Calculated properties

Ag5In (space group P-6m2) by optPBE-vdW -> DOS within ~0.2 eV of E$_{F}$ 0.286 states/eV per atom
PbIn$_{2}$CdCl$_{6}$ (space group R3) by DFT (LDA) -> relative permittivity ε$_{r}$ (electronic contribution, averaged over directions) 4.361, zero-frequency electronic refractive index (directional average) 2.088, double refraction (n$_{e}$ − n$_{o}$) -0.044
InAgTiZr (space group P4mm) by WC -> DOS within ~0.2 eV of E$_{F}$ 0.917 states/eV per atom, average electron speed at the Fermi level 2.930 10⁵ m/s
strontium dioxide (space group Cmcm) by GAM -> lowest zone-centre optic mode frequency (negative when imaginary) 73.02 1/cm, relative permittivity ε$_{r}$ (electronic contribution, averaged over directions) 2.775, zero-frequency electronic refractive index (directional average) 1.666
AgNi$_{3}$Co$_{2}$ (space group P4/mmm), under biaxial strain of -1.5% in the (001) plane by DFT (r2SCAN) -> magnetic moment per atom 1.0 μB per atom
TaMo5 (space group P2/m), +2% uniaxial strain along [100] by hybrid DFT (HSE06) -> DOS within ~0.2 eV of E$_{F}$ 0.390 states/eV per atom, strain energy per atom 5.913 meV per atom, stress along the uniaxial loading direction (positive for tension) 6.170 GPa
Al6AsPS4 (space group C2/m), on the lattice of Sc6AsPS4 by PET-MAD-S 1.6 (machine-learned potential) (remark: without LO-TO splitting) -> highest-frequency Γ mode without LO–TO splitting 348 1/cm
GaAl$_{3}$InCuSe$_{8}$ (space group R3m) by DFT (r2SCAN) -> theoretical minimum direct band gap 0.411 eV
Mg$_{3}$S$_{2}$Se (space group Immm) by r²SCAN50 -> theoretical minimum direct band gap 5.817 eV
PdPtFeV (space group I-4m2) by PET-OMat-S (machine-learned potential) -> K$_{0}$ 146 GPa
ZnCa$_{3}$ (space group Pm-3m) by hybrid DFT (HSE06) -> formation energy per atom 0.0 eV atom⁻¹
ordered InSbTe$_{2.5}$Se$_{0.5}$ (space group Pm) by r²SCAN+D3(BJ) -> volume per atom 31 Å³ per atom
Y$_{4}$S$_{2}$TeSeH$_{4}$ (space group C2/m) by DFT-PBEsol -> volume per atom 16 Å³ per atom
β-gallium sesquiselenide by DFT (LDA) -> volume per atom 23 Å³ per atom; vs observed: volume 24.56 Å³/atom (diffraction)
CaWO4 (space group I41/a) by DFT (r2SCAN) -> lowest zone-centre optic mode frequency (negative when imaginary) 84.80 1/cm
stannite SnCdCu$_{2}$Te$_{4}$, -1.6% [001] uniaxial strain by DFT (r2SCAN) -> theoretical minimum direct band gap 0.171 eV